wurtzite magnesium telluride [P63mc], (21-30) facet by r2SCAN+rVV10 => E_surf 0.44 J/m2
SrZn12 [I4/mmm] by DFT (r2SCAN) => net magnetic moment μ 0.00 μB per atom
Al2O2(CN2) [Cmc21] by r2SCAN+rVV10 => ρ_calc 2.15 g/cm3, decomposition energy (negative if stable) 123 meV atom⁻¹, energy of cohesion 6.16 eV/atom
BeSnN2 [Pna21] by hybrid DFT (HSE06) => calculated direct band gap 2.57 eV, calculated band-gap energy (incl. SOC) 2.57 eV
beta-trisilicon tetranitride by the RPA on formation and cohesion (on r2SCAN's orbitals) => formation energy in the random phase approximation -1.20 eV/atom, cohesive energy in the random-phase approximation 5.84 eV/atom; vs expt.: formation enthalpy -828 kJ/mol (powder, 298.15 K, fluorine combustion calorimetry); Si3N4 (α, P31c): cohesive energy 3993.2 kJ/mol
Hf12Re5Os4Au5 [C2/m] by DFT (r2SCAN) => ρ_calc 16.94 g/cm3, decomposition energy (negative if stable) 260 meV atom⁻¹, energy of cohesion 6.64 eV/atom, DOS at the Fermi level 0.57 per eV per atom
Tl2HgCdInTa3O14 [C2/c] by r2SCAN+rVV10 => modulus of elasticity in shear 68 GPa, E 180 GPa
Ti2NbN4 [P-3m1] by DFT (r2SCAN) => mean atomic volume 9.9 Å3/atom